{"compound": "Co3Sn6RuTe6", "space_group": "R-3, no. 148", "method": "DFT-r2SCAN", "calculated band gap E_g [eV]": 0.00}
{"compound": "Na3W7N12", "space_group": "P-31m, no. 162", "method": "DFT-r2SCAN", "shear modulus of elasticity [GPa]": 144, "E [GPa]": 353}
{"compound": "P15S2", "space_group": "P1, no. 1", "method": "DFT-HSE06", "calculated band gap E_g [eV]": 0.82}
{"compound": "MgPdPtPb(010) surface", "space_group": "Cmcm, no. 63", "method": "DFT-PBEsol", "specific surface energy [J m-2]": 0.63}
{"compound": "Ba4Hf2C2O7", "space_group": "P4/nmm, no. 129", "method": "DFT-r2SCAN", "shear modulus of elasticity [GPa]": 39, "E [GPa]": 101}
{"compound": "AlTiSbO6", "space_group": "Pnc2, no. 30", "method": "DFT-r2SCAN", "mean atomic volume [Å3/atom]": 10.1}
{"compound": "USeS", "space_group": "Pnma", "method": "DFT-r2SCAN", "remark": "the magnetic order is undecided", "site magnetic moment (max.) [μ_B]": 1.93, "saturation magnetic polarisation J_s [T]": 0.35, "spin polarization ratio at the Fermi energy (absolute value) [%]": 97, "lowest energy among non-FM spin configurations, referenced to FM [meV per magnetic atom]": 3, "observed": "net moment = 0.363 μB/atom (at 2 K, by SQUID magnetometry, on a single crystal)"}
{"compound": "Ca5YGe3", "space_group": "Pnma, no. 62", "method": "DFT-r2SCAN", "site magnetic moment (max.) [μ_B]": 0.12, "saturation magnetic polarisation J_s [T]": 0.05, "spin polarization ratio at the Fermi energy (absolute value) [%]": 86}